In experiments on Na3Sc(BO3)2 (P21/c), the volume is 11.13 Å³/atom (153 K, diffraction). When Na3Sc(BO3)2 (P-1) is calculated with the RPA on the volume (on PBEsol's orbitals), the RPA atomic volume is 11.13 Å^3/atom. When CsTlSn2Te6 (P1) is calculated with the RPA on the volume (on PBEsol's orbitals), the RPA atomic volume is 39.46 Å^3/atom. When chalcopyrite CuAlTe2 is calculated with the RPA on the volume (on PBEsol's orbitals), the RPA atomic volume is 27.36 Å^3/atom. Experimentally, ZnGeN2 (Pna21) has a volume of 11.40 Å³/atom (diffraction). When ZnGeN2 (P-4m2) is calculated with the RPA on the volume (on PBEsol's orbitals), the RPA atomic volume is 11.40 Å^3/atom.